* (110) Ni₃Cu₂Al₅ surface [P4/mmm], film 6.2 angstroms in thickness: r²SCAN density of states within about 0.2 eV of the Fermi energy 0.441 states/eV per atom
* LiCu₃ [I4/mmm]: PBE density of states within about 0.2 eV of the Fermi energy 0.309 states/eV per atom, average Fermi velocity 8.903 10⁵ m/s
* NiZnSn8 [C222], (100) surface, 9.7 Å film: PBE density of states within about 0.2 eV of the Fermi energy 0.491 states/eV per atom
* (100) famatinite-type Cu₃SbSe₄ surface, film 11.5 angstroms in thickness: PBE density of states within about 0.2 eV of the Fermi energy 0.512 states/eV per atom
* Zr2Fe [I4/mcm]: PBEsol density of states within about 0.2 eV of the Fermi energy 1.008 states/eV per atom
* (110) half-Heusler MgPtSb surface [F4̄3m], film 11.2 angstroms in thickness: PBE density of states within about 0.2 eV of the Fermi energy 0.407 states/eV per atom
* aluminium diboride [P6/mmm]: rSCAN density of states within about 0.2 eV of the Fermi energy 0.117 states/eV per atom
* PdTeSe [P3m1]: LDA density of states within about 0.2 eV of the Fermi energy 0.439 states/eV per atom, average Fermi velocity 5.904 10⁵ m/s
* indium monobismuthide, (100) slab, about 12 Å thick, with phosphorus in place of the outermost bismuth: PBEsol (remark: doubtful) density of states within about 0.2 eV of the Fermi energy 0.237 states/eV per atom
* InGaAsSb [R3m]: r²SCAN density of states within about 0.2 eV of the Fermi energy 0.072 states/eV per atom
* (010) Mo₃Al surface [Immm], film 4.4 angstroms in thickness: PBEsol density of states within about 0.2 eV of the Fermi energy 1.111 states/eV per atom
* (001) Fe₄Co surface [C2/c], film 6.6 angstroms in thickness: revPBE (remark: doubtful) density of states within about 0.2 eV of the Fermi energy 2.030 states/eV per atom
* bcc elemental iron: RPBE density of states within about 0.2 eV of the Fermi energy 0.936 states/eV per atom, average Fermi velocity 4.070 10⁵ m/s, degree of spin polarisation around EF 46.92 %, maximum spin magnetic moment on a single atom 2.175 μB [expt.: ordered moment 2.2 μB (for Fe, polarized neutron diffraction)]
* YNi, (001) slab, thickness: approx. 11 Å: PBEsol density of states within about 0.2 eV of the Fermi energy 0.634 states/eV per atom
* (101) collapsed tetragonal calcium iron arsenide surface [I4/mmm], film 11.0 angstroms in thickness: PBEsol (remark: doubtful) density of states within about 0.2 eV of the Fermi energy 1.044 states/eV per atom
* In [I4/mmm], (101) surface, 11.1 Å film: PBEsol density of states within about 0.2 eV of the Fermi energy 0.449 states/eV per atom
* (001) rutile molybdenum(IV) oxide surface, film 6.4 angstroms in thickness: PBEsol (remark: doubtful: a missing or small moment may come from starting with too little spin, or none) density of states within about 0.2 eV of the Fermi energy 0.308 states/eV per atom
* (001) α-tantalum metal surface, film 11.5 angstroms in thickness: PBE density of states within about 0.2 eV of the Fermi energy 1.064 states/eV per atom
* (100) TiSi2-type titanium digermanide surface, film 3.7 angstroms in thickness: PBE+rVV10L density of states within about 0.2 eV of the Fermi energy 0.675 states/eV per atom
* CoNi2Al3 [P-3m1], (10-10) surface, 14.0 Å film: LDA density of states within about 0.2 eV of the Fermi energy 0.621 states/eV per atom
* Ta3VSe8 [C2/m], sheet, 2 layers: PBE+D3(BJ) density of states within about 0.2 eV of the Fermi energy 0.400 states/eV per atom
* (001) ZrNi₄As₂ surface [P4₂/mnm], film 9.3 angstroms in thickness: WC density of states within about 0.2 eV of the Fermi energy 0.824 states/eV per atom
* (0001) Cu₂HfP₂ surface [P3̄m1], film 6.1 angstroms in thickness: PBEsol density of states within about 0.2 eV of the Fermi energy 0.196 states/eV per atom
* Cu2Sb-type manganese aluminum germanide: PBEsol density of states within about 0.2 eV of the Fermi energy 0.576 states/eV per atom, degree of spin polarisation around EF -46.87 %, maximum spin magnetic moment on a single atom 1.784 μB [expt.: ordered moment 1.4 μB (powder, for Mn, neutron diffraction)]
* (100) CaCoNiAs₂ surface [I4̄m2], film 6.0 angstroms in thickness: WC density of states within about 0.2 eV of the Fermi energy 0.678 states/eV per atom
* hafnium monocarbide, (110) slab, about 14 Å thick, with zirconium in place of the outermost hafnium: PBEsol (remark: doubtful) density of states within about 0.2 eV of the Fermi energy 0.309 states/eV per atom
* (100) Ta₅VC₆ surface [C2/m], film 19.8 angstroms in thickness: PBEsol density of states within about 0.2 eV of the Fermi energy 0.311 states/eV per atom
* (110) NiIn₄ surface [Ccce], film 5.4 angstroms in thickness: PBEsol (remark: doubtful) density of states within about 0.2 eV of the Fermi energy 0.579 states/eV per atom
* RuNi [C2/m]: PBE+D2 density of states within about 0.2 eV of the Fermi energy 1.124 states/eV per atom, average Fermi velocity 3.389 10⁵ m/s
* (101) copper(II) oxide surface [P4₂/mmc], film 12.6 angstroms in thickness: LDA density of states within about 0.2 eV of the Fermi energy 0.617 states/eV per atom
* Mn [Fm-3m], (111) surface, 6.1 Å film: revPBE (remark: doubtful) density of states within about 0.2 eV of the Fermi energy 1.681 states/eV per atom
* (001) molybdenum surface, film 9.5 angstroms in thickness: PBE density of states within about 0.2 eV of the Fermi energy 0.990 states/eV per atom